First-principles data

InAl5PAs5 (space group P3m1) / GFN1-xTB (tight binding) / mean atomic volume 22.2 Å3/atom
ZrTiSnS6 (space group R3), -1% biaxial strain in the (0001) plane / r2SCAN+D3(BJ) / mean atomic volume 21.4 Å3/atom
Mn4Co8ZnIn3 (space group Pm-3m), (110) biaxial strain, ε = +0.5% / PBEsol / mean atomic volume 12.4 Å3/atom
ScBi2AlGaN5 (space group Cm) / HSE06 / mean atomic volume 14.8 Å3/atom
AgSnBi (space group F-43m) / r2SCAN / mean atomic volume 27.5 Å3/atom
Zr2Nb3CrN6 (space group P3m1) / r2SCAN / mean atomic volume 10.9 Å3/atom
MnFe4Co4Ni (space group P4mm), under uniaxial strain of +3% in the [110] direction / MEAM (force field) / mean atomic volume 11.6 Å3/atom
Ba2ZnBi2 (space group Ibam), +2.4% uniaxial strain along [010] / PBEsol / mean atomic volume 36.9 Å3/atom [measured: unstrained Ba2ZnBi2 (Ibam): volume = 36.96 Å³/atom (200 K, diffraction)]
TiV3C2N2 (space group P-6m2) / PET-OMat-S (machine-learned potential) / mean atomic volume 9.3 Å3/atom
CrRh12Zn3 (space group P4/mmm) / PBEsol / mean atomic volume 13.3 Å3/atom
Ti7Ge4 (space group R-3m) / PBEsol / mean atomic volume 15.8 Å3/atom
Sr2Rh2GeSi (space group P4mm) / vdW-DF3-opt1 (remark: doubtful: it relaxed to a cell whose proportions differ from the given one's by over 8%) / mean atomic volume 23.2 Å3/atom
AuCl3 (space group P2_1/c), pressurized to 8 GPa / r2SCAN+D3(BJ) / mean atomic volume 20.2 Å3/atom [measured: AuCl3 (P21/c) at ambient pressure: volume = 26.81 Å³/atom (diffraction)]
HfRhPb (space group Pnma) / r2SCAN / mean atomic volume 20.2 Å3/atom
Ca2SnO4 (space group I4/mmm), pressurized to 16 GPa / vdW-DF3-opt2 / mean atomic volume 12.5 Å3/atom [measured: Ca2SnO4 (Pbam) at ambient pressure: volume = 13.02 Å³/atom (diffraction)]
IrCo5 (space group C2/m) / SevenNet-l3i5 (machine-learned potential) / mean atomic volume 11.6 Å3/atom